First-principles data

formula & space group & case & functional & remark & result & experiment \\
\hline
Al2Sn & Fm-3m & - & r2SCAN+D3(BJ)-ATM & without LO-TO splitting & highest zone-center phonon 188 cm⁻¹ & - \\
ZnO (zinc oxide) & F$\bar{4}$3m & +1.5% biaxial strain in the (001) plane & RPBE & - & energy relative to the unstrained cell 1.639 meV/atom; mean in-plane stress, positive in tension 1.412 GPa & - \\
ZrScCo4Si4 & Cmmm & - & GGA-PBEsol & - & density of states within about 0.4 eV of the Fermi level 0.573 states/eV per atom; shear modulus (Hill average) 106.7 GPa; Young's modulus (Hill average) 268.6 GPa; highest zone-centre vibration of the computed cell 502.9 cm⁻¹; energy of mixing from ScCo2Si2 and ZrCo2Si2 in the I4/mmm structure 1.696 meV/atom; Poisson's ratio (Hill average) 0.259 & - \\
NaBiS$_{2}$ (sodium bismuth sulfide) & R$\bar{3}$m & - & GGA-PBE & - & volume 24.4 Å³ per atom & - \\
3C-SiC & F-43m & - & GGA-PBE & - & volume 10.5 Å³ per atom & volume = 10.35 Å³/atom (diffraction) \\
Cr3Si-type Mo$_{3}$Os & - & - & WC & - & volume 15.2 Å³ per atom & volume = 15.33 Å³/atom (diffraction) \\
AgAl$_{3}$Co & P3m1 & - & MACE-MPA-0 (machine-learned potential) & - & elastic constant C44 64.07 GPa; Poisson's ratio (Hill average) 0.277; longitudinal speed of sound in a polycrystal 6.241 km/s; transverse speed of sound in a polycrystal 3.466 km/s; elastic Debye temperature 461.2 K & - \\
Cu$_{2}$La & P6/mmm & - & GGA-PBEsol & - & elastic Debye temperature 202.7 K & - \\
LaSi$_{2}$ (lanthanum disilicide) & I4/mmm & - & PBEsol+SOC & - & calculated band gap 0.00 eV & LaSi2 (tetragonal, I41/amd): band gap = 0 eV (a metal, no gap) \\
cubic magnesium germanide & - & - & GGA-PBEsol & - & volume 21.4 Å³ per atom & - \\
Ga$_{3}$NP$_{2}$ & P3m1 & - & GGA-PBEsol & - & density 4.616 g/cm³; mean distance to the nearest neighbour 2.153 Å; lattice constant a 3.637 Å; lattice constant c 8.952 Å; mean distance from the N site to its 4 nearest neighbours 2.112 Å & - \\
rock-salt strontium sulfide & Fm$\bar{3}$m & - & GGA-PBEsol & - & Poisson's ratio (Hill average) 0.233; longitudinal speed of sound in a polycrystal 5.159 km/s; transverse speed of sound in a polycrystal 3.044 km/s; elastic Debye temperature 336.5 K & - \\
Cs$_{3}$H$_{4}$Rb & Pm$\bar{3}$m & - & GGA-PBEsol & - & formation energy -0.19 eV per atom & - \\
GePdTi & F$\bar{4}$3m & - & TASK & - & electron effective mass 1.19 electron masses & - \\
HfN$_{2}$Ta & P$\bar{6}$m2 & - & GGA-PBEsol & - & volume 10.9 Å³ per atom & - \\
PtSiW & F$\bar{4}$3m & - & PET-OMat-S (machine-learned potential) & - & formation energy 0.28 eV per atom & - \\